Computed values

crystal & space group & system & lab value & method & result \\
\hline
ordered Cs0.5Rb0.5GaBr0.5Cl2.5 & Imm2 & - & - & PET-OMat-S+D3(BJ) (machine-learned potential) & average volume per atom 29.2 Å³/atom \\
SnF2 & P41212 & started as P41212 & SnF2 (P212121): volume = 18.11 Å³/atom (diffraction) & PET-OMat-S (machine-learned potential) & average volume per atom 19.4 Å³/atom \\
Eu3Ir4Ge4 & I-43m & - & - & PBE+U & maximum spin magnetic moment on a single atom 6.730 Bohr magnetons \\
SrKCO3F & P-6m2 & +2% biaxial strain in the (0001) plane & unstrained SrKCO3F (P-6m2): a = 5.26, c = 4.696 Å & DFT-PBE & a 5.434 Å; cell parameter along the c axis 4.732 Å; ρ_calc 2.823 g/cc; mean nearest-neighbour distance 1.849 Å; minimum distance from Sr to its nearest neighbors 2.366 Å; largest Sr–ligand distance in the first coordination shell 2.730 Å \\